Simulation summary

Calculations on the (100) surface plane of cubic Ti₆Ni₇Ga₁₆ intermetallic in #225 (spin-restricted) with r²SCAN yield a workfunction of 4.5 eV.

Calculations on orthorhombic cadmium zinc oxide (Cd₃ZnO₄) in #31 with r²SCAN yield a theoretical density of 6.45 g cm⁻³, a signed distance to the hull of all other phases (positive above) of 62 meV per atom and a crystal binding energy relative to isolated atoms of 3.30 eV atom⁻¹.

Calculations on In6WO12 in R-3 with r²SCAN yield a calculated smallest valence-to-conduction band separation at the same k-point of 2.76 eV.

With the study of adsorption in HSE06+D4 (starting from r2SCAN+rVV10's structures), we obtain for α-GeTe(11-20) an O* adsorption energy ΔE_ads (hybrid DFT, HSE06+D4) of 1.31 eV.

With r²SCAN, we obtain for the (10-11) surface plane of hexagonal Zr₄Al₃ intermetallic in #191 a workfunction of 3.8 eV.

Calculations on PX-phase PbTiO₃ with r²SCAN yield an E_form of -2.5 eV atom⁻¹. In experiments on PbTiO3 (P4mm), the formation enthalpy is -1194 kJ/mol, or -2.476 eV/atom (298 K, Kubaschewski's thermochemical tables).

Calculations on Ag2Ta4O11 in R-3c with r²SCAN yield a volume per atom of 12 Å³ per atom.

Calculations on luzonite Ga₃AlAs₄ with r2SCAN+rVV10 yield a G of 47 GPa and a Young's modulus E of 116 GPa.

Calculations on orthorhombic lead magnesium oxide (Pb₂MgO₅) in #63 with HSE yield a volume per atom of 14 Å³ per atom.

Calculations on monoclinic Ni₂Te₃O₈(100) in #15 with r²SCAN yield a surface energy σ of 0.5 J/m².

Calculations on orthorhombic Bi₂Se₂S in #62 with G₀W₀@r2SCAN yield a calculated electronic energy gap E_g in the G0W0 approximation of 1.56 eV.

With r²SCAN, we obtain for the (114) surface plane of tetragonal Au₇CdAl₂ intermetallic in #139 a workfunction of 4.7 eV.

Calculations on ScZrN2 in P4/mmm with r2SCAN, Reuss's bound at 300 K yield a r2SCAN Reuss-averaged bulk modulus at 300 K of 232.7 GPa.

With r2SCAN+rVV10, we obtain for trigonal Bi₄GeS₇ in #164 a volume per atom of 25 Å³ per atom.

Calculations on T2-MgAl₂C₂(0001) in #164 with band alignment in G0W0 (on r2SCAN's bands) yield an ionisation energy of the most stable surface (G₀W₀) of 4.61 eV and an EA (G0W0, most stable surface) of 1.82 eV.

Calculations on monoclinic Mn₂Sb₃O₆Cl(010) in #13 with the study of adsorption in HSE06 (starting from r2SCAN's structures) yield a HSE06 adsorption energy of CO of 0.00 eV.

Calculations on the (101) surface plane of orthorhombic calcium cadmium oxide (CaCdO₂) in #62 with r²SCAN (remark: perhaps lowered by a distortion) yield a surface energy σ of 1.0 J/m².

Calculations on tetragonal Ga₂SbP in #122 with G₀W₀@r2SCAN (with r2SCAN's spin-orbit coupling added) yield a calculated lowest direct G₀W₀ quasiparticle gap including SOC of 1.54 eV and a smallest vertical gap minus band gap by single-shot GW including spin-orbit effects of 0.00 eV.

Calculations on the (111) surface of Ba in Im-3m with r²SCAN yield a surface energy σ of 0.4 J/m².

Calculations on the (111) surface plane of orthorhombic strontium nickel germanide (Sr₂NiGe₃) in #69 with RPBE (remark: on (111), next to Ge and Sr) yield a dissociation barrier of adsorbed N₂ (RPBE) of 2.53 eV, a DFT-RPBE N₂ dissociation barrier starting from the gas-phase molecule of 2.42 eV, a dissociative chemisorption energy of N₂ with fragments on neighbouring sites at the RPBE level of 1.42 eV and a RPBE energy of the N₂ dissociation transition state relative to the gas-phase molecule and clean surface of 2.415 eV.

Calculations on the (21-30) surface plane of hexagonal yttrium aluminum nitride (Y₄AlN₃) in #194 with r2SCAN+rVV10 yield a surface energy σ of 1.6 J/m².

Calculations on the (011) surface plane of orthorhombic yttrium aluminum carbide (YAlC) in #63 with vdW-DF3-opt2 yield a workfunction of 3.4 eV.

With r²SCAN, we obtain for SrSiO3 in Pm-3m a calculated E_gap of 3.8 eV.

Calculations on an arsenic atom occupying a silicon lattice site in wurtzite SiC with a hydrogen-like model (on r2SCAN's band mass) (remark: a hydrogen-like estimate) yield a donor level below the CBM (HSE06) of 0.05 eV and a HSE06 depth of the defect's deepest level from the nearer band edge of 0.05 eV.

With r2SCAN+rVV10, we obtain for LaBiO4 in P21/c a theoretical density of 7.27 g cm⁻³, a signed distance to the hull of all other phases (positive above) of 54 meV per atom and a crystal binding energy relative to isolated atoms of 5.21 eV atom⁻¹.

Calculations on tetragonal Zr₃Cd₄ intermetallic in #139 with r2SCAN+rVV10 yield an E_form of -0.2 eV atom⁻¹.

With r²SCAN, we obtain for monoclinic Rb₈Li₈Mg₇FeO₁₆ in #8 an E_form of -2.0 eV atom⁻¹.

Calculations on monoclinic scandium zinc aluminum germanide (Sc₂ZnAl₃Ge₄) in #6 with r²SCAN yield a net spin moment of 0.0 μB per atom.

Calculations on the (001) surface plane of tetragonal radium manganese arsenide (RaMn₂As₂) in #139 (spin-restricted) with r²SCAN (remark: may be polar) yield a surface energy σ of 1.2 J/m².

Calculations on Ga on Ge's site in Ge4Se9 in Pca21 with the study of a defect (r2SCAN+rVV10, along one configuration coordinate) yield a Huang–Rhys parameter S of the defect center of 30.7 and a room-temperature spectral width of the acceptor emission of 0.39 eV.

With r2SCANh, we obtain for trigonal CaMg₁₇Zn₁₈Se₁₈S₁₈ in #156 a calculated E_gap of 3.2 eV.

With PBEsol, for its lowest face, we obtain for tetragonal ZrGeTe in #129 an E_surf of 0.28 J/m² and a work function of 4.73 eV.